DFT results

Sc5GaN6 (C2/m) was studied in HSE, where its unit-cell parameter a equals 5.464 Å, its lattice parameter b equals 9.457 Å, its unit cell dimension c equals 5.461 Å, its ρ equals 4.727 g/cm³, its mean NN distance equals 2.219 Å and its lattice parameter β (conventional cell) equals 109.5 degrees. In5SbSe9 (P31m) was studied in r2SCAN+D3(BJ), where its calculated smallest valence-to-conduction band gap at the same k-point equals 1.219 eV. Within LDA, trigonal Se (P3221) (remark: doubtful: it relaxed to a cell whose proportions differ from the given one's by over 8%) is found to have an arithmetic mean of the Voigt and Reuss shear moduli of 26.31 GPa, a Young's modulus (Voigt–Reuss–Hill average) of 64.90 GPa, a c11 of 54.84 GPa, a c12 of 15.59 GPa and a c13 of 38.30 GPa. As measured, it has a shear modulus of 6.46 GPa (gray), a Young's modulus of 24 GPa, a C11 of 18.7 GPa (hexagonal, single crystal, 300 K), a C12 of 7.1 GPa (hexagonal, single crystal, 300 K) and a C13 of 20.2 GPa (single crystal). Rb2LiInH6 (Fm-3m) was studied in HSE, where its volume equals 14 Å³ per atom. Within HSE06@PBE, RbZnCO3F (P-6m2) is found to have a calculated band-gap energy of 2.8 eV. Within GGA-PBEsol, VPd4Au3 (Fmmm) (-2% biaxial strain in the (001) plane) (remark: doubtful) is found to have a total energy per atom referenced to zero strain of 7.560 meV/atom. CaMnSb2 (P4/nmm) was studied in LDA, where its magnetization M equals 0.0 Bohr magnetons per atom. AuCu3-type lanthanum tristannide was studied in HSE12s, where its volume equals 28 Å³ per atom. When it is measured, the volume is 27.34 Å³/atom (diffraction). SrEu3Mg4 (P4/mmm) was studied in GGA-PBEsol, where its c13 equals 19.73 GPa, its c33 equals 33.53 GPa, its c44 equals 27.86 GPa, its largest single-site spin moment (m_max) equals 6.950 μ_B, its VRH Poisson's ratio equals 0.233 and its v_L (polycrystal) equals 3.291 km s⁻¹. Within r²SCAN, ScYAl2O6 (P-3m1) is found to have a harmonic mean of the directional hole effective masses of 1.193 mₑ. Within MS-PBEl, NiZn2O4 (Imma) (remark: doubtful: the average over energy may be far from the value at the Fermi level itself, and can even change the other way) is found to have a density of states within about 0.4 eV of the Fermi energy of 0.319 states/eV per atom. Within GGA-PBEsol, MoCo5Al2 (R-3m) (remark: doubtful) is found to have a density of states within about 0.2 eV of the Fermi energy of 1.013 states/eV per atom, a DOS spin polarization near E_F of -27.31 % and a largest single-site spin moment (m_max) of 1.571 μ_B.